[revPBE+D3(BJ)] copper indium gallium oxide (Cu2InGaO4) (space group P2/m), -1% strain applied along the [100] axis: mean atomic volume = 13 Å³ per atom
[DFT (LDA)] scandium aluminate (space group R3c): mean atomic volume = 9 Å³ per atom; vs experimental value: ScAlO3 (Pnma): volume = 9.30 Å³/atom (diffraction)
[HSE06@PBE] CsCNS (space group Pnma): calculated min. direct gap = 5.415 eV
[DFT (LDA)] Ti2SiGe (space group Pmma): mean atomic volume = 16 Å³ per atom
[DFT-PBE] magnesium cadmium zinc oxide (MgCd2Zn3O6) (space group C222), under biaxial strain of -0.5% in the (010) plane: average electron effective mass = 0.12 m₀
[DFT-PBEsol] titanium dioxide (space group Fd-3m), under biaxial strain of +3% in the (001) plane: mean atomic volume = 24 Å³ per atom; vs experimental value: unstrained TiO2 (P42/mnm): volume = 10.39 Å³/atom (300 K, diffraction)
[WC] MnFe4 intermetallic (space group I4/mmm), under biaxial strain of +2% in the (001) plane (remark: doubtful): electronic density of states near the Fermi level (within about 0.2 eV) = 0.997 states/eV per atom, spin polarisation in the vicinity of the Fermi level = 3.63 %, largest local spin magnetic moment μ_spin = 2.478 μ_B
[WC] Pb3S2Se (space group I4/mmm), under biaxial strain of +2.4% in the (001) plane: calculated min. direct gap = 0.439 eV